WSe3 (P4/nmm) / DFT-PBEsol (remark: doubtful: it includes the strain energy of another functional's geometry) / formation enthalpy 0.26 eV/atom
Ti3Cr2Fe2B3 (R-3m) / DFT-PBE / volume per atom 12.2 Å³/atom
NbZrN2 (P-6m2) / DFT-PBEsol (remark: doubtful) / ⟨vF⟩ 4.315 10⁵ m/s
Sn2SSe, sheet / optB88-vdW (remark: doubtful: the k-points may have missed a band edge, or a crossing of bands) / VBM depth below vacuum 4.51 eV
CsCl-type TaW / DFT-PBE / C44 64.72 GPa / Poisson's ratio (Hill) 0.368 / longitudinal wave speed cL in a polycrystal 4.393 km/s / polycrystalline shear wave velocity 2.008 km/s / Debye temperature from elastic constants 261.8 K
SiS2-type BeCl2, ε_biax = +2.4% in the (001) plane / DFT (LDA) / hole conductivity effective mass (directional harmonic mean) 2.824 m_0 / E(ε) − E(0) 1.630 meV/atom / mean in-plane stress σ∥ (positive = tensile) 0.481 GPa
NiCoIn (P6_3/mmc), cell parameters taken from NiAuIn / DFT-PBEsol / magnetic moment per atom 0.54 μB per atom
SbAlP2 (R3m) / DFT-PBE (remark: without LO-TO splitting) / maximum zone-center phonon frequency (no LO-TO splitting) 471 cm^-1
BiRuFe2O6 (R3) / SevenNet-l3i5 (machine-learned potential) (remark: without LO-TO splitting) / maximum zone-center phonon frequency (no LO-TO splitting) 546 cm^-1
Pb3Ti2S7 (I4/mmm) / DFT-r2SCAN / calculated electronic band gap 0.00 eV
Ti2Ru3RhAl2 (P4/mmm), -2% biaxial strain in the (001) plane / PET-OMAD-S (machine-learned potential) / volume per atom 13.4 Å³/atom
M-type LuTaO4 (C2/c) / SevenNet-0 (machine-learned potential) / ΔE relative to P-4m2 -177.9 meV/atom
C15 ScAl2 / PW91 / volume per atom 18.3 Å³/atom
SnSi3CGe3 (Pm), ε_biax = +2% in the (001) plane / GFN1-xTB (tight binding) / volume per atom 20.7 Å³/atom
Al5P3As2 (R3m), ε_biax = +3% in the (0001) plane / DFT-PBEsol / calculated electronic band gap 1.21 eV
Co3Sn2 (R-3m), ε_biax = +4.5% in the (0001) plane / DFT-PBE / magnetic moment per atom 0.43 μB per atom
CdSnGe2O7 (C2) / DFT-r2SCAN / calculated lowest direct bandgap 2.724 eV
CsAgO (I4/mmm), I4/m before relaxation / B3LYP (remark: doubtful: it includes the strain energy of another functional's geometry) / ΔE relative to I4/mmm 0.20 meV/atom
cubic BaZrO3 (Pm-3m), P4mm before relaxation / rigid-ion Morse (force field) / Poisson's ratio (Hill) 0.258 / longitudinal wave speed cL in a polycrystal 7.170 km/s / polycrystalline shear wave velocity 4.096 km/s / Debye temperature from elastic constants 552.2 K [experiment: Poisson's ratio 0.31, Debye temperature 544 K (from elastic constants, ultrasonic pulse echo)]
Nb6CdIn (Pm-3) / PET-OMat-S (machine-learned potential) / formation enthalpy 0.11 eV/atom
Al3Nb3N8 (P-6), at a pressure of 15 GPa / DFT-PBE / calculated lowest direct bandgap 1.229 eV
CdHgCa2S4 (P3m1) / PBE+D3 / calculated electronic band gap 0.99 eV
TiWO5 (Pmc2_1) / DFT-PBEsol (remark: doubtful: it includes the strain energy of another functional's geometry) / formation enthalpy -2.56 eV/atom
Ru3PtIrSi5 (P4mm) / DFT-PBE / density of states within about 0.2 eV of the Fermi energy 0.377 states/eV per atom